DFT results

In2GaTe2Se [P-3m1] (-1.5% equibiaxial strain in (11-20)) was studied in HSEsol, where its atomic volume equals 26 Å^3/atom.

Within r2SCAN+D3(BJ)+SOC, Ti3Sn [Pmmn] is found to have an atomic volume of 17 Å^3/atom.

Within optB88-vdW, LuScAu2O6 [P2/m] is found to have an atomic volume of 14 Å^3/atom.

La2PtPb3 [Imm2] was studied in HISS, where its atomic volume equals 30 Å^3/atom.

Ru2Ni3Ag [P4/mmm] was studied in PBEsol, where its atomic volume equals 12 Å^3/atom.

KCo2P2 [I4/mmm] was studied in HSE06, where its atomic volume equals 17 Å^3/atom.

Within SevenNet-0 (machine-learned potential), GaAlBAs3 [P3m1] is found to have an atomic volume of 20 Å^3/atom.

Within SevenNet-l3i5+D3(BJ) (machine-learned potential), InBN2 [P-4m2] (-1.5% strain applied along the [001] axis) is found to have an atomic volume of 10 Å^3/atom.

Within r2SCAN, TlSe-type InGaTe2 [I4/mcm] is found to have an atomic volume of 31 Å^3/atom.

RbNaPtC2 [P3m1] was studied in AM05, where its atomic volume equals 23 Å^3/atom.

Sc2SbAsO6 [R3m] was studied in MACE-MPA-0 (machine-learned potential), where its atomic volume equals 15 Å^3/atom.

Within PBEsol, TiVRhGa [F-43m] is found to have an atomic volume of 14 Å^3/atom.

Within PBEsol, TaRhPb [F-43m] is found to have an atomic volume of 20 Å^3/atom.

Cs2SrMnI2Br4 [I4/mmm] was studied in HSE06, where its atomic volume equals 40 Å^3/atom.

Within r2SCAN+SOC, Ir3In2Al [P4/mmm] is found to have an atomic volume of 16 Å^3/atom.

Within r2SCAN+rVV10, AlPSe4 [I-4] is found to have an atomic volume of 26 Å^3/atom.

Within MACE-MPA-0 (machine-learned potential), Ta2Ru [Fmmm] is found to have an atomic volume of 17 Å^3/atom.

Within r2SCAN, zinc molybdenum oxide (ZnMoO4) [P2_1/c] (-0.5% equibiaxial strain in (001)) (remark: doubtful: the cell may not be fully relaxed) is found to have an atomic volume of 26 Å^3/atom. In the lab, unstrained ZnMoO4 (P-1) shows a volume of 14.27 Å³/atom (diffraction).

Within Stillinger-Weber (force field), HgTe [F-43m] (-1% uniaxial strain along [110]) is found to have an atomic volume of 34 Å^3/atom. As measured, unstrained HgTe (F-43m) has a volume of 33.70 Å³/atom (diffraction).

Within PET-OMat-S (machine-learned potential), In4GeS3 [I4/mmm] (+2% strain applied along the [100] axis) is found to have an atomic volume of 23 Å^3/atom.

CsLiHgF6 [P3m1] was studied in PBEsol (remark: doubtful: two programs disagree under PBEsol), where its atomic volume equals 20 Å^3/atom.

Within HSE06, BaPdLiGa [R3m] is found to have an atomic volume of 25 Å^3/atom.

Within r2SCAN, Zn4SSeTe2 [Cm] (+1.5% strain applied along the [010] axis) is found to have an atomic volume of 25 Å^3/atom.

Within r2SCAN, ordered Sr0.25Ca0.75Ge [Cm] is found to have an atomic volume of 26 Å^3/atom.

Within HSE06, Mn2SnSe4 [P2/m] is found to have an atomic volume of 23 Å^3/atom.

Within r2SCAN+SOC, Rb4MgP2 [R-3m] is found to have an atomic volume of 41 Å^3/atom.

Within AM05, ZrTiNi4Si4 [Cmmm] is found to have an atomic volume of 13 Å^3/atom.

Within BLYP, CoB [Pnma] (-3% biaxial strain in the (010) plane) is found to have an atomic volume of 8 Å^3/atom. When unstrained CoB (Pnma) is measured, the volume is 7.86 Å³/atom (diffraction).

Within PBEsol, ScW2Si2 [P4/mbm] is found to have an atomic volume of 15 Å^3/atom.

L10 CoPt [P4/mmm] (-1% strain applied along the [001] axis) was studied in MEAM (force field), where its atomic volume equals 13 Å^3/atom. Experimentally, unstrained CoPt (P4/mmm) has a volume of 13.34 Å³/atom (diffraction).

Ba2ZnO2BrCl [Cm] was studied in MACE-MPA-0 (machine-learned potential), where its atomic volume equals 25 Å^3/atom.

Within r2SCAN, ZrPbO4 [Cmmm] is found to have an atomic volume of 14 Å^3/atom.